DFT results

DFT (PBEsol) run on Cu in Fm-3m finished: lattice parameter a = 3.567 Å, theoretical density = 9.303 g/cc, average nearest-neighbor distance = 2.522 Å, shortest Cu–neighbor distance in the first coordination shell = 2.522 Å, maximum distance from Cu to its first-shell neighbors = 2.522 Å [experimental value: a = 3.615 Å (polycrystal, electropolished, commercial-purity copper M1, X-ray diffraction), density 8.9 g/cm³ (fcc)]
DFT (PBEsol) run on MnCoPd3Ni3 in P-4m2, +1% biaxial strain in the (001) plane finished: lattice parameter a = 3.691 Å, lattice constant c = 7.341 Å, theoretical density = 10.12 g/cc, average nearest-neighbor distance = 2.584 Å, shortest Ni–neighbor distance in the first coordination shell = 2.569 Å, maximum distance from Ni to its first-shell neighbors = 2.618 Å
PBE+U run on tetragonal Ba2FeSn2O7 (barium iron tin oxide) in P-42_1m, no. 113 finished: lattice parameter a = 8.842 Å, lattice constant c = 5.847 Å
DFT (PBE) run on trigonal Ni2Ge3 (nickel germanide) in P-3m1, no. 164 finished: lattice parameter a = 4.007 Å, lattice constant c = 5.448 Å, theoretical density = 7.349 g/cc, average nearest-neighbor distance = 2.500 Å
DFT (r2SCAN) run on monoclinic Na2H3CO4F in P2_1/m, no. 11, -2% biaxial strain parallel to (010) finished: lattice parameter a = 4.919 Å, unit-cell parameter b = 6.264 Å, lattice constant c = 6.963 Å, theoretical density = 2.329 g/cc, average nearest-neighbor distance = 1.354 Å, shortest Na–neighbor distance in the first coordination shell = 2.316 Å
PBE+D3(BJ) run on trigonal P2 Pb1 Si1 in P3m1, no. 156, +0.8% biaxial strain parallel to (0001) finished: lattice parameter a = 3.750 Å, lattice constant c = 8.438 Å, theoretical density = 4.802 g/cc, average nearest-neighbor distance = 2.353 Å, shortest Pb–neighbor distance in the first coordination shell = 2.639 Å, maximum distance from Pb to its first-shell neighbors = 2.639 Å
PBE+D3(BJ) run on monoclinic HfZrCl8 (hafnium zirconium chloride) in P2, no. 3 finished: lattice parameter a = 6.191 Å, unit-cell parameter b = 7.372 Å, lattice constant c = 6.306 Å, theoretical density = 3.370 g/cc, average nearest-neighbor distance = 2.388 Å, angle β between the conventional lattice vectors a and c = 108.7 deg
DFT (PBEsol) run on Si7C4Ge3 in Imm2 finished: lattice parameter a = 3.289 Å, unit-cell parameter b = 23.97 Å, lattice constant c = 4.992 Å, theoretical density = 3.904 g/cc, average nearest-neighbor distance = 2.019 Å, shortest Ge–neighbor distance in the first coordination shell = 2.298 Å
DFT (PBEsol) run on InGa2PSb2 in Imm2, +1.6% uniaxial strain along [100] finished: lattice parameter a = 4.313 Å, unit-cell parameter b = 4.279 Å, lattice constant c = 17.96 Å, theoretical density = 5.297 g/cc, average nearest-neighbor distance = 2.569 Å, shortest In–neighbor distance in the first coordination shell = 2.576 Å
DFT (PBEsol) run on BaCuTiO4 in I4mm finished: lattice parameter a = 3.714 Å, lattice constant c = 12.67 Å, theoretical density = 5.943 g/cc, average nearest-neighbor distance = 2.036 Å, shortest Ti–neighbor distance in the first coordination shell = 2.025 Å, maximum distance from Ti to its first-shell neighbors = 2.025 Å
DFT (PBEsol) run on Li6NBr3 in Fm-3m, at 8 GPa finished: lattice parameter a = 8.337 Å, theoretical density = 3.385 g/cc, average nearest-neighbor distance = 2.099 Å, shortest Li–neighbor distance in the first coordination shell = 1.816 Å, maximum distance from Li to its first-shell neighbors = 1.816 Å, change in cell volume = -17.26 % [experimental value: Li6NBr3 (Fm-3m) at ambient pressure: a = 8.928 Å (powder X-ray diffraction)]
PBE+U run on Pb3Fe2WO9 in P-3m1 finished: lattice parameter a = 5.683 Å, lattice constant c = 6.975 Å
DFT (PBE) run on rhombohedral Cl1 Cu1 La1 N1 in R3m, no. 160, at 6 gigapascals finished: lattice parameter a = 3.879 Å, lattice constant c = 19.86 Å, theoretical density = 4.850 g/cc, average nearest-neighbor distance = 2.013 Å, shortest La–neighbor distance in the first coordination shell = 2.339 Å, maximum distance from La to its first-shell neighbors = 2.339 Å
DFT (PBEsol) run on monoclinic Co5 Ge2 Si3 in C2/m, no. 12 finished: lattice parameter a = 12.74 Å, unit-cell parameter b = 3.858 Å, lattice constant c = 4.804 Å, theoretical density = 7.857 g/cc, average nearest-neighbor distance = 2.347 Å, angle β between the conventional lattice vectors a and c = 110.2 deg
DFT (PBEsol) run on rhombohedral copper antimony disulphide in R-3m, no. 166 finished: lattice parameter a = 3.777 Å, lattice constant c = 17.62 Å, theoretical density = 5.708 g/cc, average nearest-neighbor distance = 2.577 Å [experimental value: CuSbS2 (chalcostibite, Pnma): density 4.95 g/cm³]
DFT (PBEsol) run on SnGe in F222 finished: lattice parameter a = 3.039 Å, unit-cell parameter b = 7.617 Å, lattice constant c = 23.52 Å, theoretical density = 7.002 g/cc, average nearest-neighbor distance = 2.777 Å, shortest Sn–neighbor distance in the first coordination shell = 2.834 Å
DFT (PBE) run on π-phase Mg3FeAl9Si5 finished: lattice parameter a = 6.632 Å, lattice constant c = 7.863 Å [experimental value: a = 6.64, c = 7.92 Å (diffraction)]
DFT-LDA run on wurtzite aluminium antimonide, +0.75% biaxial strain parallel to (0001) finished: lattice parameter a = 4.353 Å, lattice constant c = 7.090 Å, theoretical density = 4.245 g/cc, average nearest-neighbor distance = 2.663 Å, shortest Sb–neighbor distance in the first coordination shell = 2.663 Å, maximum distance from Sb to its first-shell neighbors = 2.664 Å [experimental value: unstrained AlSb (F-43m): density 4.18 g/cm³ (solid at its melting point)]
DFT (PBEsol) run on cubic Cs2CuLaCl6 (cesium copper lanthanum chloride) in Fm-3m, no. 225, at 2 gigapascals finished: lattice parameter a = 10.30 Å, theoretical density = 4.138 g/cc, average nearest-neighbor distance = 2.708 Å, mean bond length between the Cs site and its 12 nearest neighbours = 3.645 Å
DFT (PBE) run on orthorhombic strontium titanium trioxide in Amm2, no. 38, ε_[001] = -1.5%, uniaxial finished: lattice parameter a = 3.947 Å, unit-cell parameter b = 5.599 Å, lattice constant c = 5.528 Å, theoretical density = 4.988 g/cc, average nearest-neighbor distance = 2.071 Å, shortest Sr–neighbor distance in the first coordination shell = 2.685 Å [experimental value: unstrained SrTiO3 (Pm-3m): density 5.12 g/cm³ (293 K)]
PBE+D3(BJ) run on hexagonal Ga2 S1 Se1 in P-6m2, no. 187, -1.5% biaxial strain parallel to (0001) finished: lattice parameter a = 3.627 Å, lattice constant c = 15.75 Å, theoretical density = 4.637 g/cc, average nearest-neighbor distance = 2.394 Å, shortest S–neighbor distance in the first coordination shell = 2.352 Å, maximum distance from S to its first-shell neighbors = 2.352 Å
DFT (PBE) run on rhombohedral Bi1 Ge1 Mg1 P1 in R3m, no. 160, ε_[1-100] = -0.8%, uniaxial finished: lattice parameter a = 3.593 Å, theoretical density = 5.345 g/cc, average nearest-neighbor distance = 2.607 Å, shortest Mg–neighbor distance in the first coordination shell = 2.534 Å, maximum distance from Mg to its first-shell neighbors = 2.534 Å
DFT (r2SCAN) run on rocksalt silver monobromide finished: lattice parameter a = 5.784 Å, theoretical density = 6.445 g/cc, average nearest-neighbor distance = 2.892 Å [experimental value: a = 5.78 Å (cubic), density 6.47 g/cm³ (single crystal, 293 K)]
DFT (PBE) run on trigonal MnZn5O6 (manganese zinc oxide) in P3m1, no. 156, ε_[11-20] = +1.5%, uniaxial finished: lattice parameter a = 3.303 Å, lattice constant c = 15.93 Å, theoretical density = 5.218 g/cc, average nearest-neighbor distance = 2.013 Å, shortest Mn–neighbor distance in the first coordination shell = 2.035 Å, maximum distance from Mn to its first-shell neighbors = 2.047 Å